When the lutetium indium gallium oxide LuIn2GaO6 (R3) is calculated with MACE-MPA-0 (machine-learned potential), the mean atomic volume is 12.4 A^3/atom. We ran PET-MAD-S 1.6 (machine-learned potential) on δ-TiN ((111) in-plane biaxial strain of +2.4%) and found that its mean atomic volume is 9.8 A^3/atom. When unstrained TiN (Fm-3m) is measured, the volume is 9.51 Å³/atom (diffraction). When GaAl2AsSb2 (P3m1) is calculated with DFT (LDA), the mean atomic volume is 26.1 A^3/atom. We ran PBE+D3(BJ) on MoSSe (P3m1) and found that its mean atomic volume is 18.5 A^3/atom. We ran SevenNet-0 (machine-learned potential) on the manganese selenide MnSe (I-4m2) ((110) in-plane biaxial strain of -2.4%) (remark: doubtful) and found that its mean atomic volume is 26.0 A^3/atom. As measured, unstrained MnSe (P63mc) has a volume of 24.70 Å³/atom (diffraction). When ordered In0.5Ga0.5Sb (P3m1) is calculated with LAK, the mean atomic volume is 34.2 A^3/atom. When the hafnium niobium carbide HfNb5C5 (Cm) is calculated with DFT-PBE, the mean atomic volume is 12.4 A^3/atom. We ran GFN1-xTB (tight binding) on Ti8CN3 (C222) ((001) in-plane biaxial strain of +3%) and found that its mean atomic volume is 12.7 A^3/atom. When GeBiSbTe4 (Cm) is calculated with rev-vdW-DF2, the mean atomic volume is 31.9 A^3/atom. When the lanthanum tungsten sulfide La2WS6 (R-3) (under 1.5 GPa) is calculated with DFT-PBE, the mean atomic volume is 21.8 A^3/atom. When ordered AlAs0.5Sb0.5 (P3m1) is calculated with PBE+D3, the mean atomic volume is 26.7 A^3/atom. When the copper selenide CuSe (Cmcm) is calculated with DFT-PBEsol, the mean atomic volume is 19.0 A^3/atom. Measurements on CuSe (P63/mmc) find a volume of 19.31 Å³/atom (diffraction). We ran PET-OMat-S (machine-learned potential) on Ru4Pt (I4/mmm) and found that its mean atomic volume is 14.2 A^3/atom. When ordered GaP0.6As0.4 (R3m) (under uniaxial strain of -1.5% in the [1-100] direction) is calculated with GFN1-xTB (tight binding), the mean atomic volume is 22.9 A^3/atom. We ran DFT-PBEsol on CdGa2S4 (Fd-3m) and found that its mean atomic volume is 20.0 A^3/atom. In the lab, CdGa2S4 (I-4) shows a volume of 22.37 Å³/atom (diffraction). When Tl6SiGeF14 (Cmmm) is calculated with DFT-r2SCAN, the mean atomic volume is 16.7 A^3/atom.